{"compound": "trigonal TaHf2S3Se3", "space_group": "P3m1", "method": "LDA", "density of states within about 0.2 eV of the Fermi level [states/eV per atom]": 0.293}
{"compound": "rhombohedral CuCdO2", "space_group": "R3m", "method": "PBEsol", "density of states within about 0.2 eV of the Fermi level [states/eV per atom]": 0.800, "mean Fermi velocity [10⁵ m/s]": 1.837, "spin polarisation near the Fermi level [%]": -31.81, "largest spin moment on one atom [μB]": 0.285}
{"compound": "tetragonal ZnCuO2", "space_group": "P-4m2", "system": "+2% isotropic strain within the (001) plane", "method": "PBE", "density of states within about 0.2 eV of the Fermi level [states/eV per atom]": 0.663}
{"compound": "Si-II", "method": "PBE", "density of states within about 0.2 eV of the Fermi level [states/eV per atom]": 0.356, "mean Fermi velocity [10⁵ m/s]": 12.66}
{"compound": "cubic CoZn", "space_group": "Pm-3m", "method": "WC", "density of states within about 0.2 eV of the Fermi level [states/eV per atom]": 1.462, "mean Fermi velocity [10⁵ m/s]": 2.100, "spin polarisation near the Fermi level [%]": -78.64, "largest spin moment on one atom [μB]": 0.644}
{"compound": "L12 SnPt3", "system": "external pressure of 2 GPa", "method": "r2SCAN", "density of states within about 0.2 eV of the Fermi level [states/eV per atom]": 0.279, "mean Fermi velocity [10⁵ m/s]": 3.278, "melting point [K]": 1363, "measured": "SnPt3 (Pm-3m) at ambient pressure: melting point 1675 K (polycrystal, differential thermal analysis)"}
{"compound": "hexagonal SnMoTe4", "space_group": "P-6m2", "system": "in the MoVTe4 lattice", "method": "r2SCAN", "density of states within about 0.2 eV of the Fermi level [states/eV per atom]": 0.371}
{"compound": "rhombohedral W3Hf3Sb2", "space_group": "R32", "method": "LDA", "density of states within about 0.2 eV of the Fermi level [states/eV per atom]": 0.445}
{"compound": "hexagonal Ru3LaSi2", "space_group": "P6/mmm", "method": "PW91", "density of states within about 0.2 eV of the Fermi level [states/eV per atom]": 0.898}
{"compound": "orthorhombic NiPt5Ge3Si", "space_group": "Amm2", "system": "[010]–[100] shear strain: +0.75%", "method": "PBE", "density of states within about 0.2 eV of the Fermi level [states/eV per atom]": 0.404, "energy relative to the unstrained cell [meV/atom]": 0.137, "shear stress [GPa]": 0.372}
{"compound": "rhombohedral RuK2Cl3Br3", "space_group": "R3m", "system": "+2% isotropic strain within the (0001) plane", "method": "revPBE", "density of states within about 0.2 eV of the Fermi level [states/eV per atom]": 0.662, "spin polarisation near the Fermi level [%]": -99.99, "largest spin moment on one atom [μB]": 1.445}
{"compound": "cubic Ga2CrMn", "space_group": "Fm-3m", "method": "PBEsol", "density of states within about 0.2 eV of the Fermi level [states/eV per atom]": 0.643, "mean Fermi velocity [10⁵ m/s]": 3.473, "spin polarisation near the Fermi level [%]": -54.94, "largest spin moment on one atom [μB]": 2.094}
{"compound": "monoclinic CoPt2MnB2", "space_group": "Cm", "system": "+3.6% isotropic strain within the (001) plane", "method": "revPBE", "density of states within about 0.2 eV of the Fermi level [states/eV per atom]": 0.728, "spin polarisation near the Fermi level [%]": -37.50, "largest spin moment on one atom [μB]": 3.303}
{"compound": "NbMo3As4", "space_group": "Pm", "method": "optB86b-vdW", "density of states within about 0.2 eV of the Fermi level [states/eV per atom]": 0.583}
{"compound": "Cs2Ba3Sr3", "space_group": "R3m", "system": "+2% uniaxial strain along [0001]", "method": "PBE+D4", "density of states within about 0.2 eV of the Fermi level [states/eV per atom]": 1.640}
{"compound": "VHf2Se6", "system": "2D slab", "method": "PBEsol", "density of states within about 0.2 eV of the Fermi level [states/eV per atom]": 0.503, "spin polarisation near the Fermi level [%]": 80.66, "largest spin moment on one atom [μB]": 1.089}